Computed values

GePb2SiC3Sn [#25] | r²SCAN | volume 18.3 Å³/atom
In4Al2Ga2S3Se5 [#6] | PBE+D3(BJ) | volume 25.8 Å³/atom
Sc3InN4 [Cmmm] | PET-OMat-S (machine-learned potential) | volume 11.9 Å³/atom
Sc2TiSiO7 [#8] | rigid-ion Morse (force field) | volume 12.5 Å³/atom
Li2Ga2Se3S [#8] | GGA-PBEsol | volume 22.2 Å³/atom
rhombohedral GeSe [R3m] | LDA | volume 21.3 Å³/atom [observed: GeSe (Pnma): volume 22.57 Å³/atom (diffraction)]
ZrWTe8 [P422] | GGA-PBEsol | volume 28.7 Å³/atom
Li4Mg4AsP3 [P-43m] | MACE-MPA-0 (machine-learned potential) | volume 18.4 Å³/atom
TeSe11 [#5] | rVV10 | volume 27.5 Å³/atom
rock-salt NaF | GGA-PBEsol | volume 12.5 Å³/atom [observed: volume 12.44 Å³/atom (303 K, diffraction)]
ordered Ge0.375Si0.625 [#38] | LDA | volume 20.3 Å³/atom
ZrNbMo4S12 [Cm] | r²SCAN+rVV10 | volume 18.8 Å³/atom
YFeNi2Pt2 [Amm2] | SevenNet-0 (machine-learned potential) | volume 15.9 Å³/atom
LaBC [#107] | r²SCAN | volume 19.0 Å³/atom
CoGe [#221] | MACE-MPA-0 (machine-learned potential) | volume 11.9 Å³/atom
GeSiS2O2 [#5] | r²SCAN | volume 19.2 Å³/atom
wurtzite MgTe | r²SCAN+D4 | volume 33.4 Å³/atom [observed: volume 32.42 Å³/atom (diffraction)]
Mg2BiSbN4 [#119] | PBE+D3(BJ) | volume 12.3 Å³/atom
FeCoPtNi [P4mm] | PET-OMat-S (machine-learned potential) | volume 12.5 Å³/atom
ordered Ta0.5Nb0.5C [#187] | r²SCAN | volume 13.1 Å³/atom
ordered Al0.75In0.25 [#221] | r²SCAN | volume 18.5 Å³/atom
HfTaSi [#62] | PET-MAD-S 1.6 (machine-learned potential) | volume 17.4 Å³/atom
AuAgIn [#160] | MACE-MPA-0 (machine-learned potential) | volume 20.2 Å³/atom
Cs2LiInCl6 [#225] | MACE-MPA-0 (machine-learned potential) | volume 28.9 Å³/atom [observed: Cs2LiInCl6 (R-3m): volume 28.02 Å³/atom (diffraction)]
ordered Sc0.75Al0.25N [#12] | r²SCAN | volume 10.6 Å³/atom
AlPO4 [#82] | GGA-PBEsol | volume 15.6 Å³/atom [observed: AlPO4 (P3121): volume 12.89 Å³/atom (diffraction)]
ordered Cd0.5Hg0.5Te [#156] | GGA-PBEsol | volume 34.6 Å³/atom
ordered Hg0.5Zn0.5Te [#160] | MACE-MPA-0 (machine-learned potential) | volume 33.3 Å³/atom
cubic perovskite KNbO3 | GGA-PBE | volume 13.0 Å³/atom [observed: KNbO3 (P4mm): volume 12.98 Å³/atom (diffraction)]
Ga3Se2S [#8] | PET-MAD-S 1.6+D3(BJ) (machine-learned potential) | volume 23.4 Å³/atom
MgGeO3 ilmenite | GGA-PBEsol | volume 9.8 Å³/atom [observed: volume 9.67 Å³/atom (diffraction)]
SnBiSbTe4 [R3m] | LDA | volume 31.8 Å³/atom